DFT results

Crystal & Space group & Case & Theory & V/N [Å³/atom] & experiment \\
\hline
CuFeSc2O5 & No. 33 & - & r2SCAN+U & 11 & - \\
SrRu2O4 & No. 141 & - & DFT (r2SCAN) & 14 & - \\
Zn2InCrS5 & P63/mmc & - & r2SCAN+rVV10 & 20 & - \\
MoF4 & No. 43 & - & r2SCAN+U+rVV10 & 13 & - \\
CuFeInO4 & No. 10 & - & r2SCAN+U & 12 & - \\
LuNbO3 & No. 61 & - & DFT (r2SCAN) & 12 & - \\
Ti6Cr6SnGe5 & No. 11 & - & DFT (r2SCAN) & 16 & - \\
Cu3SnO5 & P1 & - & r2SCAN+rVV10 & 11 & - \\
Lu2MoO5 & P4/m & - & DFT (r2SCAN) & 13 & - \\
Ga3N2 & I-4m2 & - & DFT (r2SCAN) & 13 & - \\
Ge & No. 122 & - & DFT (r2SCAN) & 19 & Ge (Fd-3m): volume = 22.63 Å³/atom (diffraction) \\
FeHfNS2 & No. 164 & - & r2SCAN+rVV10 & 17 & - \\
Ba3Ni2P4 & P41212 & no spin & DFT (r2SCAN) & 23 & - \\
Sc2B & Cmcm & - & DFT (r2SCAN) & 18 & - \\
SrY2NiO5 & P4/mbm & - & r2SCAN+U & 13 & - \\
YTh3Cr8Al6C6 & Cm & - & DFT (PBEsol) & 14 & - \\
SrCrCoPdP3 & No. 11 & - & DFT (r2SCAN) & 17 & - \\
Ni2SiO5 & No. 2 & - & hybrid DFT (HSE06) & 10 & - \\
Sr3AlWN5 & No. 14 & - & DFT (r2SCAN) & 18 & - \\
Cu8Bi & No. 147 & - & DFT (r2SCAN) & 14 & - \\
Yb2MoN4 & No. 227 & - & DFT (r2SCAN) & 14 & - \\
In2SnO4 & C2/c & - & r2SCAN+rVV10 & 15 & - \\
Bi2ZrSnS6 & No. 31 & - & r2SCAN+rVV10 & 25 & - \\
Li2V(PO4)F2 & No. 62 & - & r2SCAN+U & 10 & - \\